Hf3Cu8 (Pnma): calculated and measured properties

Volume: lab: 14.31 Å³/atom (diffraction) | calculated: r²SCAN 14.04 Å³/atom